DFT results

SnCdTe3 [R3m, #160], +4.5% axial strain in the [1-100] direction / DFT-PBE / density of states within about 0.2 eV of the Fermi energy 0.588 states/eV per atom / E_strain 6.750 meV/atom / σ_uniaxial (tensile > 0) 1.588 GPa
SiO2 [C2/c, #15] / DFT-PBEsol / computed electronic band gap 5.6 eV; vs expt.: SiO2 (hexagonal, P3121): band gap = 8.9 eV (direct)
Al2O3 [R3m, #160], at p = 7.5 GPa / DFT-PBEsol / relative enthalpy ΔH vs. the C2/m polymorph 56.02 meV/atom
WGeSi [I4mm, #107] / DFT-PBEsol / volume per atom 14 Å^3/atom
Sb2SeTe2, two-dimensional crystal, -0.5% uniaxial strain along the shortest lattice vector / DFT-PBEsol / average distance from each atom to its closest neighbor 2.933 Å / thickness excluding van der Waals radii 7.238 Å / min. Sb–1NN distance 2.799 Å / distance from Sb to its farthest first-shell neighbor 3.130 Å / in-plane lateral strain 0.134 %
PbCd2SSe2 [I-4m2, #119] / DFT-PBE (remark: doubtful) / mh* (harmonic average over directions) 1.105 m0
MgCu2HfTe4 [I-4] / DFT-PBE / E_f -0.4 eV atom⁻¹
Nb4Ta2CN2 [C2, #5], +1% axial strain in the [001] direction / PET-OMat-S (machine-learned potential) / volume per atom 14 Å^3/atom
Sb2Te3 [R-3m, #166], at p = 6 GPa / r2SCAN+D3(BJ) / volume per atom 29 Å^3/atom; vs expt.: Sb2Te3 (R-3m) at ambient pressure: volume = 31.97 Å³/atom (302 K, diffraction)
GaAl4As5 [R3m] / PET-OMat-S+D3(BJ) (machine-learned potential) / Hill-averaged shear modulus GH 40.03 GPa / Young's modulus E in the Hill approximation 101.3 GPa
SnHfS3Se, two-dimensional crystal / DFT (LDA) / density of states within about 0.2 eV of the Fermi energy 0.126 states/eV per atom
Hf2S3Se [P-3m1, #164] / MACE-MPA-0+D3(BJ) (machine-learned potential) / volume per atom 22 Å^3/atom
B2 MoW, CsCl-type before relaxation / PET-OMat-S (machine-learned potential) / compression modulus 273 GPa
Sr2CP2Cl2 [C2/m, #12] / DFT (LDA) / computed direct gap Eg,dir 1.539 eV
hexagonal diamond Si [P63/mmc], +1% uniaxial strain along [1-100], other dimensions held / PBE0 / computed direct gap Eg,dir 2.356 eV; vs expt.: unstrained Si (Fd-3m): smallest direct gap = 3.4 eV (298 K, at Γ)
GeO2 [I41/amd, #141] / DFT (LDA) / density 5.653 g/cc / average distance from each atom to its closest neighbor 1.866 Å / lattice parameter a 3.690 Å / unit-cell parameter c 9.031 Å / Ge-site bond length averaged over the 6 nearest neighbours 1.879 Å; vs expt.: GeO2 (phase not stated): density = 4.228 g/cm³ (given as specific gravity)